Calculated properties

Crystal	Symmetry	Case	experiment	Method	Remark	Result
TiNbGaAl	Pmmm	biaxially strained by +2% in the (100) plane, cell otherwise fixed	-	DFT-PBEsol	without LO-TO splitting	highest-frequency Γ mode without LO–TO splitting 305 cm-1
La4Se3O4	Amm2	-	band gap = 1.89 eV (diffuse reflectance)	DFT-PBEsol	-	theoretical minimum direct band gap 1.193 eV
ScPtGa	P63/mmc	-	-	MACE-MPA-0 (machine-learned potential)	without LO-TO splitting	highest-frequency Γ mode without LO–TO splitting 217 cm-1
TiPdAl5	P4/mmm	-	-	DFT (r2SCAN)	-	V/N 16.2 Å^3/atom
VSTe	P-6m2	-	-	rVV10	-	formation energy per atom -0.54 eV atom⁻¹
Rb3LuBr4Cl2	P-1	-	-	PET-OMat-S+D3(BJ) (machine-learned potential)	-	bulk modulus B 14 GPa
KNaOsO4	I-4	-	-	DFT (r2SCAN)	-	electron band mass 2.80 m0
HfTe	P-6m2	at 8 GPa	-	LAK	-	V/N 22.5 Å^3/atom
SrPbCu2O2Te2	P3m1	-	-	PBEsol+DMFT	-	largest persistent d-electron local moment in the paramagnet 0.016 Bohr magnetons; maximum instantaneous local moment of a d shell 0.424 Bohr magnetons; quasiparticle mass enhancement 1.008
Ti2Sn	I4/mmm	-	-	PET-OMAD-S (machine-learned potential)	without LO-TO splitting	highest-frequency Γ mode without LO–TO splitting 266 cm-1
Ga3Al3P2Bi4	P3m1	-	-	DFT-PBEsol	-	V/N 27.6 Å^3/atom
BaCaGe4O10	P1	-	-	rigid-ion Morse (force field)	doubtful	θD from the mean sound velocity 411.2 K